Simulation summary

crystal & symmetry & system & method & remark & cell volume per atom [Å3/atom] & experiment \\
\hline
monoclinic Mg$_{3}$Zn$_{3}$S$_{2}$Te$_{3}$Se & Cm & - & PET-OMat-S (machine-learned potential) & - & 27.1 & - \\
monoclinic MgMoO$_{4}$ (magnesium molybdenum oxide) & P2$_{1}$/c & - & GGA-PBEsol & - & 26.8 & MgMoO4 (C2/m): volume = 13.23 Å³/atom (293 K, diffraction) \\
tetragonal BaLaAuO$_{4}$ (barium lanthanum gold oxide) & I4mm & - & r²SCAN+D4 & - & 16.0 & - \\
Ti3Mn3IrRh2Sn3 & Imm2 & - & HISS+SOC & - & 14.6 & - \\
orthorhombic ordered Sn$_{0.5}$Ge$_{0.5}$ & Imm2 & - & r²SCAN & - & 28.8 & - \\
tetragonal Sr$_{2}$PbO$_{4}$ (strontium lead oxide) & I4/mmm & - & vdW-DF3-opt2 & - & 16.2 & Sr2PbO4 (Pbam): volume = 15.47 Å³/atom (diffraction) \\
Au2ZnSiS2Se2 & C2 & - & r²SCAN+SOC & - & 22.3 & - \\
orthorhombic HfTi$_{2}$O (hafnium titanium oxide) & Cmmm & - & PET-OMAD-S (machine-learned potential) & - & 14.1 & - \\
Hf2WAl3 & R-3m & +1.5% uniaxial strain along [0001] & GGA-PBEsol & - & 17.3 & - \\
KRhO2 & P-3m1 & - & r²SCAN & - & 12.9 & - \\
tetragonal Sr$_{4}$Bi$_{2}$O (strontium bismuth oxide) & I4mm & - & PBEsol+D3 & doubtful & 29.8 & - \\
monoclinic SnCO$_{2}$Cl & C2/m & - & GGA-PBEsol & - & 17.0 & - \\